crystal & symmetry & system & method & remark & result & measured \\
\hline
Zr$_2$MoO$_4$(PO$_4$)$_2$ & #15 & - & r2SCAN+U & - & total magnetic moment per atom 0.00 μB per atom & - \\
Y$_2$NbSiN$_5$ & #46 & - & r2SCAN meta-GGA & - & total magnetic moment per atom 0.00 μB per atom & - \\
KSrNbTcO$_6$ & #216 & - & r2SCAN meta-GGA & - & mean atomic volume 12.6 Å³ per atom & - \\
LuTaOs$_2$ intermetallic & #225 & - & r2SCAN meta-GGA & - & mean atomic volume 16.9 Å³ per atom & - \\
barium nickel rhenium oxide (Ba$_2$NiReO$_6$) & #225 & - & r2SCAN meta-GGA & the magnetic order is undecided & largest atomic magnetic moment 1.70 μB; spin polarization ratio at the Fermi energy (absolute value) 100 % & Ba2NiReO6 (six-layer hexagonal, P3m1): ordered moment = 1.6 μB (for Ni, along c, neutron powder diffraction) \\
zinc fluoride (ZnF$_2$) & #152 & - & DFT (PBE) & - & mean atomic volume 19.2 Å³ per atom & ZnF2 (P42/mnm): volume = 11.55 Å³/atom (diffraction) \\
lanthanum beryllium boride (LaBeB) & #194 & - & r2SCAN meta-GGA & - & formation energy per atom 0.03 eV atom⁻¹ & - \\
NaMn3Nb4O12 & Im-3 & - & PBE+U & the magnetic order is undecided & total magnetic moment per atom 0.71 μB per atom & - \\
MnFe$_2$GeO$_6$ & #146 & - & r2SCAN+U & - & density ρ 5.49 g/cc; energy above the lowest-energy combination of other phases 47 meV/atom & - \\
Zr$_4$Au$_3$Al$_9$ intermetallic & #155 & - & r2SCAN meta-GGA & - & total magnetic moment per atom 0.00 μB per atom & - \\
lithium iron chromium oxide (Li$_3$Fe$_2$Cr$_2$O$_8$) & #12 & - & r2SCAN+U & the magnetic order is undecided & total magnetic moment per atom 0.00 μB per atom & - \\
lithium barium iron selenide (LiBaFeSe$_3$) & #12 & double counting: fixed, kelvin: 600 & PBEsol+DMFT at 600 K with a fixed double counting, paramagnetic & - & largest long-time local moment (z component, paramagnetic DMFT) 2.9 μB; maximum instantaneous local moment along a single axis (DMFT) 3.06 μB & - \\
barium rhenium oxide (BaReO$_3$) & #221 & - & r2SCAN meta-GGA & - & mean atomic volume 13.2 Å³ per atom & - \\
KScTe2 & R-3m & - & DFT (PBE) & - & total magnetic moment per atom 0.00 μB per atom & - \\
(PBr$_3$)(POCl$_3$) & #2 & - & r2SCAN+D4 & - & total magnetic moment per atom 0.00 μB per atom & - \\
Yb2Al3Sn3 & Pmmm & - & r2SCAN meta-GGA & - & mean atomic volume 21.9 Å³ per atom & - \\
barium gadolinium bismuth oxide (Ba$_2$GdBiO$_6$) & #12 & - & DFT (PBE) & - & largest atomic magnetic moment 6.76 μB; saturation magnetization 0.00 T; energy change from FM to the most stable non-FM ordering -1 meV per magnetic atom & - \\
double perovskite La$_2$CoRuO$_6$ & - & - & a test of r2SCAN's magnetic order (no splitting calculated) & - & HSE06-calculated average altermagnetic (AM) splitting of opposite-spin bands 0.000 eV & - \\
AgFe$_2$AsO$_6$ & #5 & - & DFT (PBE) & - & formation energy per atom -1.05 eV atom⁻¹ & - \\
LiCo$_2$Sn intermetallic & #225 & - & r2SCAN meta-GGA & - & total magnetic moment per atom 0.75 μB per atom & - \\
alpha-FeF$_3$ & - & transition: Néel & r2SCAN linear response, Monte Carlo & - & Néel temperature from linear-response theory 489 K & Néel temperature = 363 K (rhombohedral, canted antiferromagnet) \\
calcium magnesium cadmium sulfide (CaMg$_2$CdS$_4$) & #31 & - & HSE06 hybrid DFT & - & calculated direct band gap 3.86 eV & - \\
Y$_3$Tl$_2$ intermetallic & #127 & - & r2SCAN meta-GGA & - & density ρ 7.75 g/cc; energy above the lowest-energy combination of other phases 58 meV/atom; atomisation energy per atom 3.76 eV atom⁻¹; density of states at the Fermi level 0.76 per eV per atom & - \\
iron fluoride (FeF$_2$) & #70 & - & r2SCAN+U & - & largest atomic magnetic moment 3.48 μB; saturation magnetization 0.00 T; energy change from FM to the most stable non-FM ordering -15 meV per magnetic atom & FeF2 (amorphous): saturation moment per atom = 1.3 μB (film, approximate; saturated at high field, below 21 K, magnetization); FeF2 (rutile, P42/mnm): ordered moment = 4.05 μB (powder, for Fe, neutron diffraction) \\